First-principles data

## Mn6Co4Al5 (I4/mmm)
DFT (r2SCAN) results
calculated density: 6.23 g cm⁻³
cohesion energy: 4.06 eV per atom
density of states at the Fermi energy: 0.332 per eV per atom

## Sc2NBr (P63/mmc, hexagonal)
DFT (r2SCAN) results
remark: the crystal is unstable
energy released upon reaction with solid Mg: 2.66 eV per atom

## full-Heusler Co2MnSi
DFT (r2SCAN) results
net magnetic moment μ: 1.25 μB/atom
experiment: saturation moment per atom 1.25 μB (L2_1 Heusler)

## MnFe6PtN2 (P4/mmm, tetragonal)
DFT-PBE results
E_f: -0.13 eV per atom

## strontium iron arsenide (P2/c, monoclinic)
DFT (r2SCAN) results
calculated density: 5.49 g cm⁻³
energy above the lowest-energy combination of other phases: 82 meV atom⁻¹
cohesion energy: 3.93 eV per atom
density of states at the Fermi energy: 0.18 per eV per atom
experiment: SrFe2As2 (ThCr2Si2 type, I4/mmm): density 6.098 g/cm³ (single crystal, 250 K, single-crystal x-ray diffraction)

## Co5Si2 (R-3m, rhombohedral)
DFT-PBE results
average volume per atom: 10.8 Å^3/atom

## KCoO2 (P4/nmm, tetragonal)
DFT (r2SCAN) results
in-plane strain for the best match to the Fe(001) substrate without symmetry breaking: 7.0 %
area of the smallest cell lattice-matched to iron (001) to within 2%: 74 Å²
misfit strain for the best simple symmetry-preserving match to Fe(001): 7.0 %
in-plane strain for the best simple epitaxial match to the iron (001) substrate: 7.0 %

## NdZnPO (R-3m)
DFT (r2SCAN) results
average volume per atom: 17.8 Å^3/atom

## YZnPO (R-3m, rhombohedral)
hybrid DFT (HSE06) results
computed band-gap energy: 2.05 eV

## La2Mn2O3Se2 (I4/mmm)
hybrid DFT (HSE06) results
largest local moment: 4.02 μ_B
net magnetization: 0.00 T
min(E_non-FM) − EFM: -142 meV per magnetic atom
experiment: ordered moment 4.15 μB (for Mn, at 6 K, by neutron powder diffraction)

## full-Heusler Ni2MnSb, double counting: fixed, kelvin: 600
PBEsol+DMFT at 600 K with a fixed double counting, paramagnetic results
paramagnetic DMFT band gap: 0.0 eV
largest dynamically screened local magnetic moment along a single axis in the paramagnetic phase (DMFT): 3.6 μ_B
largest DMFT instantaneous local moment m_inst along the spin quantisation axis: 3.73 μ_B

## KCaBi (P4/nmm)
DFT (r2SCAN) results
E_f: -0.88 eV per atom

## Be4Co3S7 (R3m, rhombohedral)
DFT (r2SCAN) results
net magnetic moment μ: 0.00 μB/atom

## BaLaO(BO3) (P-421m, tetragonal)
DFT (r2SCAN) results
E_f: -3.17 eV per atom

## potassium iron disulfide (C2/c, monoclinic)
DFT (r2SCAN) results
E_f: -1.04 eV per atom

## rhombohedral lanthanum iron oxide (R-3c, rhombohedral)
DFT (r2SCAN) results
average volume per atom: 12.1 Å^3/atom
experiment: LaFeO3 (Pnma): volume 12.14 Å³/atom (275 K, diffraction)